DFT results

tetragonal Cu3CdY2 in P4mm, #99; r²SCAN; V/N: 19.0 Å³/atom
tetragonal Al2Cu3Mo in P4/mmm, #123; WC; DOS near EF (about ±0.2 eV): 0.191 states/eV per atom
trigonal Ga8TeSe7 in P3m1, #156; PET-MAD-S 1.6+D3(BJ) (machine-learned potential); bulk modulus B0: 31 GPa
K2PtCl4 in P4/mmm; MS2 (remark: doubtful: it includes the strain energy of another functional's geometry); formation energy per atom: -1.41 eV per atom; vs experiment: formation enthalpy = -1054 kJ/mol, or -1.561 eV/atom (298.15 K, National Bureau of Standards selected thermochemical value)
monoclinic CoAgSeS in Cm, #8; r²SCAN; reciprocal of the direction-averaged inverse hole effective mass: 0.966 mₑ; frequency of the highest optical mode at Γ in the computed cell: 389.0 cm⁻¹
rhombohedral FeInB2O6 in R-3, #148; GGA-PBEsol (remark: not the ground state); reciprocal of the direction-averaged inverse hole effective mass: 2.082 mₑ; VRH shear modulus G: 79.91 GPa; Young's modulus (Voigt–Reuss–Hill average): 207.9 GPa; elastic stiffness c11: 346.5 GPa; elastic stiffness c12: 142.5 GPa; elastic stiffness c13: 114.2 GPa
tetragonal TiSc2Mg in P4/mmm, #123; GGA-PBEsol; V/N: 21.3 Å³/atom
HfZr3Br8 in R3m; HSE06+D3; calculated smallest valence-to-conduction band gap at the same k-point: 1.192 eV
Ag2InGaO4 in Pmma; r²SCAN; calculated band gap: 0.78 eV
In6N2P2SbAs in P1; optB86b-vdW; DOS near EF (about ±0.4 eV): 0.086 states/eV per atom
L12 Fe3Ge, biaxially strained by -1.6% in the (001) plane; SevenNet-l3i5 (machine-learned potential); strain-induced change in total energy: 2.601 meV per atom; mean in-plane stress σ∥ (positive = tensile): -2.219 GPa
LaYPtPd in Amm2; HSE; V/N: 23.9 Å³/atom